crystal	symmetry	system	functional	cell volume per atom [Å³ per atom]	lab value
AgYO<sub>2</sub>	P6<sub>3</sub>/mmc, No. 194	biaxially strained by +1.2% in the (0001) plane	optB88-vdW	17.0	-
HgZn4S5	R3m	-	DFT-PBE	21.7	-
TiO<sub>2</sub> (titanium(IV) oxide)	P6<sub>4</sub>22, No. 181	-	rigid-ion Morse (force field)	19.2	TiO2 (P42/mnm): volume = 10.41 Å³/atom (diffraction)
monoclinic barium bismuth oxide	C2/m, No. 12	under uniaxial strain of +1% in the [010] direction	DFT-r2SCAN	16.6	unstrained BaBiO3 (C2/m): volume = 16.42 Å³/atom (diffraction)
GeSb<sub>2</sub>SeTe<sub>3</sub>	Imm2, No. 44	-	PET-OMat-S (machine-learned potential)	32.6	-
Ge<sub>2</sub>SSe	Pmn2<sub>1</sub>, No. 31	biaxially strained by +2.4% in the (010) plane	DFT (LDA)	20.9	-
Cd<sub>2</sub>SSe	R-3m, No. 166	-	TPSS	21.9	-
h-ScN	P63/mmc	-	MACE-MPA-0 (machine-learned potential)	13.4	ScN (Fm-3m): volume = 11.39 Å³/atom (diffraction)